Computed values

We ran r2SCAN on AlMoPt6 [P4/mmm] and found that its atomic volume is 15.0 Å3/atom. We ran HSE06 on InPO$_4$ [No. 82] and found that its calculated lowest direct band-gap energy E$_{dir}$ is 5.679 eV. We ran r2SCAN+SOC on IrKCs$_2$H$_6$ [No. 225] and found that its effective mass of electrons is 0.83 mₑ. We ran HSE06 on AuSnSb2 [Cmmm] (at 0.5 GPa) (remark: doubtful) and found that its density of states within about 0.2 eV of the Fermi energy is 0.410 states/eV per atom. We ran PBEsol on HgLiRbF$_6$ [No. 149] (in the KLiHgF$_6$ lattice) and found that its density of states within about 0.2 eV of the Fermi energy is 1.074 states/eV per atom. When wurtzite BeSe is calculated with r2SCAN, the unit-cell parameter a is 3.643 angstrom, the c-axis length is 6.011 angstrom, the ρ$_{calc}$ is 4.229 g/cm^3, the nearest-neighbor distance averaged over all atoms is 2.236 angstrom and the mean bond length at the Se site for 4-fold coordination is 2.239 angstrom. Experiment gives BeSe (sphalerite, F-43m) a density of 4.315 g/cm³. We ran r2SCAN on Ir$_2$NbAlCa [No. 119] and found that its formation energy from the elements is -0.71 eV/atom. We ran PET-MAD-S 1.6 (machine-learned potential) on GaLa$_2$Ca [No. 99] and found that its single-crystal elastic constant C44 is 23.94 GPa, its isotropic Poisson ratio (VRH) is 0.291, its speed of sound (longitudinal, polycrystalline) is 3.047 km/s, its isotropic aggregate V$_S$ is 1.655 km/s and its Debye temperature from elastic constants is 173.4 K. When GaRu$_4$Sr$_2$GeAs$_2$ [No. 38] is calculated with r2SCAN+SOC, the formation energy from the elements is -0.63 eV/atom. When In$_3$Sb$_2$ [No. 164] is calculated with SOGGA11, the atomic volume is 30.6 Å3/atom. When Ni$_3$CoTe$_8$ [No. 148] is calculated with PET-OMat-S (machine-learned potential), the formation energy from the elements is -0.18 eV/atom. When AlBN$_2$ [No. 115] (uniaxially strained by -3% along [100]) is calculated with DD-RSH-CAM, the calculated bandgap is 4.50 eV. When Sc$_4$YLa$_3$S$_{12}$ [No. 6] is calculated with r2SCAN, the harmonic mean of the directional hole effective masses is 0.500 mₑ. We ran vdW-DF3-opt2 on RhV [No. 10] ((001) plane strained biaxially by -1%) and found that its atomic volume is 13.2 Å3/atom. When unstrained RhV (P4/mmm) is measured, the volume is 13.58 Å³/atom (diffraction). We ran PBEsol on BaNa$_4$As$_2$ [No. 166] (remark: without LO-TO splitting) and found that its highest Γ-point phonon frequency is 215 cm⁻¹. We ran PBEsol on Zn$_2$Au$_2$CaBa [No. 164] and found that its bulk modulus B is 52 GPa. We ran r2SCAN+SOC on ordered YTe$_{0.5}$Se$_{0.5}$ [No. 160] (uniaxially strained by +0.75% along [11$\bar{2}$0]) (remark: doubtful) and found that its Fermi-surface average of v$_F$ is 2.866 10⁵ m/s. When Nb$_2$SrO$_6$ [No. 12] is calculated with r2SCAN+D3(BJ)-ATM, the static relative permittivity is 14.4. Experimentally, Nb2SrO6 (P21/c) has a static permittivity of 20.1 (ceramic, at 6.5 GHz). When LuCaS$_2$ [No. 166] is calculated with r2SCAN, the resistivity ρ at 300 K is 19.4 uOhm cm. When MoWO4Cl4 [Pm] is calculated with rVV10, the atomic volume is 24.1 Å3/atom. We ran rVV10 on Pt2ZrS4Te2 [P3m1] and found that its ρ$_{calc}$ is 7.018 g/cm^3, its nearest-neighbor distance averaged over all atoms is 2.573 angstrom, its unit-cell parameter a is 3.766 angstrom, its c-axis length is 16.66 angstrom and its avg. 1NN shell distance (Pt site) is 2.481 angstrom. We ran OFR2 on Nb$_2$Ti$_2$CN$_3$ [No. 44] (remark: doubtful: it includes the strain energy of another functional's geometry) and found that its formation energy from the elements is -1.45 eV/atom. When AgFeCa$_2$O$_6$ [No. 148] is calculated with PBEsol (remark: without LO-TO splitting), the highest Γ-point phonon frequency is 614 cm⁻¹. We ran PET-MAD-S 1.6 (machine-learned potential) on YNbGe [P4/nmm] (remark: doubtful: the cell is unstable against strain in DFT) and found that its single-crystal elastic constant C44 is 56.32 GPa and its isotropic Poisson ratio (VRH) is 0.330. We ran PBEsol on BaSiF$_6$ [No. 225] and found that its bulk modulus B is 50 GPa. When CdScCsI$_6$ [No. 149] is calculated with LDA, the bulk modulus B is 14 GPa. We ran r2SCAN+D4 on AlGaB$_3$N$_5$ [No. 160] ((0001) plane strained biaxially by +1.5%) and found that its strain energy per atom is 6.891 meV/atom and its ⟨σ$_∥$⟩ (tension positive) is 9.172 GPa. We ran PBEsol on Cd$_2$MgSeTe$_2$ [No. 5] and found that its atomic volume is 28.2 Å3/atom. When Ti [P6/mmm] (-2.4% uniaxial strain along [1-100]) is calculated with r2SCAN (remark: doubtful: the average over energy may be far from the value at the Fermi level itself, and can even change the other way), the density of states within about 0.2 eV of the Fermi energy is 0.834 states/eV per atom. We ran PET-MAD-S 1.6+D3(BJ) (machine-learned potential) on Ga$_3$AlS$_4$F$_4$ [No. 156] and found that its single-crystal elastic constant C44 is 14.39 GPa, its highest zone-center phonon frequency of the computed cell is 819.7 cm⁻¹, its ΔE$_{mix}$ vs. P3m1 GaSF and P3m1 AlSF is -0.781 meV/atom and its isotropic Poisson ratio (VRH) is 0.261. We ran TPSS on Cs$_2$GeCl$_2$I$_2$ [No. 139] (remark: doubtful: it includes the strain energy of another functional's geometry) and found that its formation energy from the elements is -1.37 eV/atom. We ran HSE06+D3 on SiAsS [P-1] (+2.4% uniaxial strain along [100]) and found that its lowest q = 0 optical phonon frequency ν$_{opt}$ (minus sign if imaginary) is 111.7 cm⁻¹.